DFT results

Calculations on Ga2ZnY3 (P-3m1, No. 164) with HSE06 yield an electronic DOS in a window of about ±0.4 eV centered on the Fermi energy of 0.422 states/eV per atom.

With r2SCAN, we obtain for an Y_Ca center (15-fold site) in Ga3Cu8Ca3 (P-1, No. 2) (1 in every 6 substituted) a unit cell dimension a of 4.188 Å, a b of 7.818 Å, a unit cell dimension c of 7.996 Å, an average distance from the dopant site to its 15 nearest neighbors of 3.043 Å and a per-atom volume change ΔV/V0 of -0.324 %.

Calculations on a C_O center (3-fold site) in fergusonite NbGdO4 (1 in every 16 substituted) with SevenNet-0 (machine-learned potential) (remark: doubtful: a label or description may not fit the structure that was computed) yield a substitutional energy of 7.09 eV.

Calculations on the (11-20) surface of MgSc4PdCu2 (R-3m) (7.0 Å film) with HSE06 (remark: doubtful: it includes the strain energy of another functional's geometry) yield a surface energy γ of 1.26 J/m^2.

With SOGGA, we obtain for Ba2CaAg2S4 (C2/m) a directionally averaged hole effective mass (harmonic mean) of 0.545 m₀.

Calculations on MgRh2In (P4/mmm) with r2SCAN yield an electronic DOS in a window of about ±0.4 eV centered on the Fermi energy of 0.333 states/eV per atom.

Calculations on the (10-10) face of Ga6Cu3La2 (P-62m, No. 189) (6.6 Å thick film) with HISS (remark: doubtful: it includes the strain energy of another functional's geometry) yield a surface energy γ of 1.24 J/m^2.

Calculations on the (010) face of FeSc3C4 (Immm, No. 71) (6.5 Å thick film) with HSE06 (remark: doubtful: it includes the strain energy of another functional's geometry) yield a surface energy γ of 2.35 J/m^2.

With r2SCAN, we obtain for an Al_Mg center in GaPd2Mg (Fm-3m, No. 225) (1 in every 8 substituted) an electronic DOS in a window of about ±0.4 eV centered on the Fermi energy of 0.374 states/eV per atom.

With LDA, we obtain for an In_Ge center (6-fold site) in CaGe2O5 (Pbam, No. 55) (1 in every 8 substituted) a total spin magnetic moment of the cell of 1 μB and a largest single-site spin moment (m_max) of 0.169 μB.

With PBEsol, we obtain for Cu3Pt5 (R-3m, No. 166) an electronic DOS in a window of about ±0.4 eV centered on the Fermi energy of 0.750 states/eV per atom, a Voigt–Reuss–Hill shear modulus of 88.56 GPa, a Young's modulus (Voigt–Reuss–Hill average) of 237.1 GPa, an elastic modulus C11 of 399.1 GPa, an elastic modulus C12 of 175.7 GPa and an elastic modulus C13 of 167.5 GPa.

Calculations on a neutral Se_S center (site 2 of 3) in W2Ta2S3Se5 (P3m1, No. 156) (36-atom cell, chemical potentials of the pure elements) with r²SCAN+rVV10 yield an energy of formation of 0.44 eV.

With SevenNet-0 (machine-learned potential), we obtain for the (101) surface of Ag4Cu (I4/m) (10.0 Å film) a surface energy γ of 0.96 J/m^2.

Calculations on an Ir_Nb center in ilmenite-type NbLiO3 (1 in every 8 substituted) with PBEsol yield a total spin magnetic moment of the cell of 2 μB and a largest single-site spin moment (m_max) of 0.882 μB.

With HSE06, we obtain for the (110) face of lautite (CuAsS) (5.3 Å thick film) (remark: doubtful: it includes the strain energy of another functional's geometry) a surface energy γ of 0.54 J/m^2.

With PBEsol, we obtain for Cu4O3 (I41/amd, No. 141) (remark: doubtful: it relaxed to a cell whose proportions differ from the given one's by over 8%) an electronic DOS in a window of about ±0.4 eV centered on the Fermi energy of 0.445 states/eV per atom, a spin polarization around the Fermi energy of 4.43 % and a largest single-site spin moment (m_max) of 0.261 μB. Experiment gives it an ordered moment of 0.46 μB (for Cu, on Cu²⁺, the only magnetic site, by neutron diffraction, on a natural single crystal).

With HISS, we obtain for AlMoN2 (P3m1, No. 156) an electronic DOS in a window of about ±0.4 eV centered on the Fermi energy of 0.479 states/eV per atom.

With PBEsol+DMFT, we obtain for the (11-20) surface of Cr2GaC (R3m) (7.1 Å film) a largest long-lived d-shell local moment in the paramagnetic state of 2.493 μB and a largest equal-time local magnetic moment of any d shell of 2.974 μB.

With HSE06+D3(BJ), we obtain for a neutral v_O center in NbOBrI2 (C2, No. 5) (30-atom host supercell) (remark: doubtful: differences from other cells or methods may come from unequal k-meshes, smearings or other settings) a largest single-site spin moment (m_max) of 0.410 μB.

With HSE06, we obtain for the (110) surface of Mg5Zn (P4/mmm) (11.2 Å film) an electronic DOS in a window of about ±0.2 eV centered on the Fermi energy of 0.432 states/eV per atom.

With r2SCAN, we obtain for the (100) face of PtUGe (Imm2, No. 44) (8.7 Å thick film) a theoretical band gap of 0.00 eV.

With HSE06, we obtain for a neutral Sb-on-In antisite (site 6 of 6) in In6P2AsSb3 (Pm) (24-atom cell, from the pure elements) (remark: doubtful: it includes the strain energy of another functional's geometry) an energy of formation of 1.76 eV.

With OFR2, we obtain for Sn4CuNiCa2 (Amm2, No. 38) a theoretical band gap of 0.00 eV.

With HSE06, we obtain for a Ru_Sb center in In4N2PSb (Amm2, No. 38) (1 in every 4 substituted) an electronic DOS in a window of about ±0.4 eV centered on the Fermi energy of 0.113 states/eV per atom.

With HISS, we obtain for a neutral v_Zr center (3-fold site) in GaZr4C3 (P63/mmc, No. 194) (48-atom host supercell) an electronic DOS in a window of about ±0.4 eV centered on the Fermi energy of 0.182 states/eV per atom.

Calculations on PdTaTe2 (P21/c, No. 14) with r²SCAN+D3(BJ) yield a volume per atom of 24.2 Å³/atom.

Calculations on the (11-20) face of PbScIO6 (P312, No. 149) (8.1 Å thick film) with HSEsol yield a theoretical lowest direct bandgap of 3.320 eV.

Calculations on a Pb_Ru center in Ru2Ca2O7 (I41/amd, No. 141) (1 in every 8 substituted) with OFR2 yield an electronic DOS in a window of about ±0.4 eV centered on the Fermi energy of 0.680 states/eV per atom.

Calculations on the (010) face of Zn3Mg2S4Se (Cm, No. 8) (7.8 Å thick film) with PBEsol yield a surface energy γ of 0.53 J/m^2.

Calculations on the (11-20) face of Zn6RhY2 (P-3m1, No. 164) (5.6 Å thick film) with HSE12s (remark: doubtful: it includes the strain energy of another functional's geometry) yield a surface energy γ of 1.17 J/m^2.

With HSE06, we obtain for a neutral v_Pt center (next to 2 Mn, 8 Pt and 2 Y) in Pt6MnY (P4/mmm, No. 123) (32-atom host supercell) an electronic DOS in a window of about ±0.4 eV centered on the Fermi energy of 0.509 states/eV per atom, a spin polarization around the Fermi energy of 3.14 % and a largest single-site spin moment (m_max) of 4.398 μB.

Calculations on a neutral v_Sc center in ZrSc4N4 (I4/m, No. 87) (36-atom cell, chemical potentials of the pure elements) with PET-OMat-S (machine-learned potential) yield an energy of formation of 4.00 eV.